DFT results

1. HfS4Se4Zr3 (C2, #5): PET-OMAD-S (machine-learned potential) enthalpy of formation -1.3 eV per atom
2. post-perovskite calcium iridate, neutral B interstitial defect, 30-atom host supercell: PBEsol maximum change in position of a host atom 0.378 angstrom
3. Al4Sr, film, in (100) orientation,, approximately 11 Å thick, with Sn on the outermost Al sites: r²SCAN+rVV10 WF 3.9 eV
4. SeSnTi(11-20) (P3m1, #156), d_slab = 6.7 Å: PBE DOS near EF (about ±0.2 eV) 0.762 states/eV per atom
5. silicon disulfide, Cl at the S position in a sheet, 1 out of 24: PBEsol WF 3.9 eV
6. B2CoMnNi2(110) (Fmm2, #42), d_slab = 3.6 Å: PBEsol DOS near EF (about ±0.2 eV) 0.881 states/eV per atom, highest spin magnetic moment among all atomic sites 3.261 μB
7. G-phase Al12Mn(001), d_slab = 11.1 Å: WC (remark: doubtful: it includes the strain energy of another functional's geometry) E_surf 1.3 J m-2
8. Al2As2In3P3(11-20) (R3m, #160), d_slab = 4.1 Å: PET-OMat-S (machine-learned potential) E_surf 0.5 J m-2
9. MoS4W (P-6m2, #187): PBE0 calculated max. energy gap near EF 2.057 eV, calculated energy separation between the highest filled and lowest empty states 2.057 eV; vs experimental value: MoS4W (alloy, P63/mmc): band gap 1.4 eV (photoluminescence at ambient conditions)
10. hafnium oxide(100) (P42/nmc, #137), d_slab = 7.1 Å: vdW-DF-cx electron affinity (EA) 2.1 eV; vs experimental value: HfO2 (phase not stated): electron affinity 2.5 eV
11. In2SeTe(110) (P4/mmm, #123), d_slab = 12.2 Å: AM05 DOS near EF (about ±0.2 eV) 0.416 states/eV per atom
12. N5Ti4Zr(001) (Immm, #71), d_slab = 7.6 Å: PBEsol E_surf 3.0 J m-2